- CsVMo2O8 in P-3m1: PBEsol volume 18 Å³ per atom; vs observed: volume 18.45 Å³/atom (diffraction)
- Lu₃O₁₆ScV₄ in C222, orthorhombic: r2SCAN calculated gap between filled and empty bands at the mesh's k-points, which can be wider than the band gap (0 if under 0.1 eV) 2.96 eV
- Cd₃S₂Se₂Zn in I4/mmm, tetragonal: PBE (remark: doubtful) density of states within about 0.2 eV of the Fermi level 0.129 states/eV per atom
- Au₂S in Pn3̄m, cubic, at 1.5 GPa: AM05 calculated band gap 2.0 eV
- MoReS4 in Pm, +1% uniaxial strain along [100], other dimensions held: PW91 calculated band gap 0.0 eV
- In₄S₅Se in C2, monoclinic, +1% [100] uniaxial strain: r2SCAN calculated band gap 0.7 eV
- CuSbSe₂ in Immm, orthorhombic: rev-vdW-DF2 (remark: doubtful: it includes the strain energy of another functional's geometry) formation energy 0.0 eV per atom; vs observed: CuSbSe2 (Pnma): formation enthalpy -98.5 kJ/mol, or -0.255 eV/atom (298 K, EMF)
- Hf3TiO8 in P-4m2: LDA electron effective mass 1.20 electron masses